We ran TPSS on HfVF6 in No. 225 and found that its volume is 16.8 Å^3/atom. Measurements on HfVF6 (Fm-3m) find a volume of 16.25 Å³/atom (diffraction).
When WTiSSe3 in No. 12 (at a pressure of 2 GPa) is calculated with rev-vdW-DF2, the volume is 19.7 Å^3/atom.
When C14 Laves phase TaCo2 ((10-10) biaxial strain, ε = +2.4%) is calculated with EAM (force field), the volume is 13.3 Å^3/atom. As measured, unstrained TaCo2 (Fd-3m) has a volume of 12.59 Å³/atom (diffraction).
We ran r²SCAN on RbMgAs in No. 129 and found that its volume is 28.7 Å^3/atom.
We ran PET-OMat-S (machine-learned potential) on BaLiP in No. 194 and found that its volume is 25.8 Å^3/atom.
When WAl3 in I4/mmm is calculated with PET-OMat-S (machine-learned potential), the volume is 15.2 Å^3/atom.
We ran r²SCAN on NaRa2ReO6 in No. 225 and found that its volume is 15.0 Å^3/atom.
We ran non-SCC DFTB (tight binding) on alpha-quartz SiO2 in P3221 and found that its volume is 12.3 Å^3/atom. When it is measured, the volume is 12.56 Å³/atom (diffraction).
When In3GaPSb3 in No. 6 is calculated with PET-MAD-S 1.6 (machine-learned potential), the volume is 30.8 Å^3/atom.
We ran GGA-PBEsol on GeSn4S2Te3 in No. 139 and found that its volume is 27.1 Å^3/atom.
We ran GGA-PBEsol on Sc8Ge2N2Se3S in No. 12 and found that its volume is 17.4 Å^3/atom.
When Ti3Co4Pt in No. 166 is calculated with GGA-PBEsol, the volume is 12.4 Å^3/atom.